According to PBEsol, β-Nb$_2$N has a cell volume per atom of 13.2 Å³ per atom.
According to r²SCAN+rVV10, Mn$_5$Ge (Cmmm) has a cell volume per atom of 13.7 Å³ per atom.
At the r2SCAN level, y-Y$_2$Si$_2$O$_7$ shows a cell volume per atom of 12.8 Å³ per atom. Experimentally, it has a volume of 12.79 Å³/atom (diffraction).
According to r2SCAN, Er$_7$PtS$_5$ (Cmcm) has a cell volume per atom of 21.5 Å³ per atom.
At the r²SCAN+rVV10 level, Ag2In2TeS3 (C2) shows a cell volume per atom of 26.2 Å³ per atom.
At the r2SCAN level, TaV$_3$C (Pnma) shows a cell volume per atom of 12.1 Å³ per atom.
According to r2SCAN, CaAu$_2$P$_4$ (Fddd) has a cell volume per atom of 21.6 Å³ per atom.
At the HSE06 level, TiTe$_7$S$_8$O$_{32}$ (P1) shows a cell volume per atom of 15.7 Å³ per atom.